Q: What does PBEsol give for Ca4GeAs (space group P4/mmm, no. 123)?
A: The volume per atom is 28.7 Å3/atom.

Task: estimate the LDA result for ordered Ba0.5Ca0.5 (space group R-3m, no. 166).
Answer: volume per atom 45.0 Å3/atom

Task: estimate the PBEsol result for ScAl5N6 (space group P3m1).
Answer: volume per atom 11.0 Å3/atom

Q: What does r2SCAN+rVV10 give for Ag2MnGeS4 (space group I-4, no. 82)?
A: The volume per atom is 21.7 Å3/atom.

Q: What does non-SCC DFTB (tight binding) give for α-quartz silica (space group P3221, no. 154) (P = 8 GPa)?
A: The volume per atom is 10.4 Å3/atom.
Measurements on SiO2 (P3221) at ambient pressure find a volume of 12.55 Å³/atom (diffraction).

Q: What does HSE06 give for RbBiIn2Cl6 (space group R3, no. 146)?
A: The volume per atom is 36.9 Å3/atom.

Task: estimate the HSE06 result for PdIn (space group R-3m, no. 166).
Answer: volume per atom 17.5 Å3/atom

Q: What does WC give for zinc-blende cadmium sulfide (space group F-43m, no. 216)?
A: The volume per atom is 24.6 Å3/atom.
In experiments on it, the volume is 24.81 Å³/atom (diffraction).

Task: estimate the vdW-DF-cx result for Co4Ti3Ni (space group Im-3m).
Answer: volume per atom 11.9 Å3/atom

Task: estimate the HSE06 result for Ga2In2As2PSb (space group P2).
Answer: volume per atom 26.4 Å3/atom

Task: estimate the r2SCAN result for Ta2Nb2Co4SiGe3 (space group I-42m, no. 121).
Answer: volume per atom 15.0 Å3/atom

Q: What does HSE06 give for BeZn2Se3 (space group P3m1) (at 1 GPa)?
A: The volume per atom is 20.8 Å3/atom.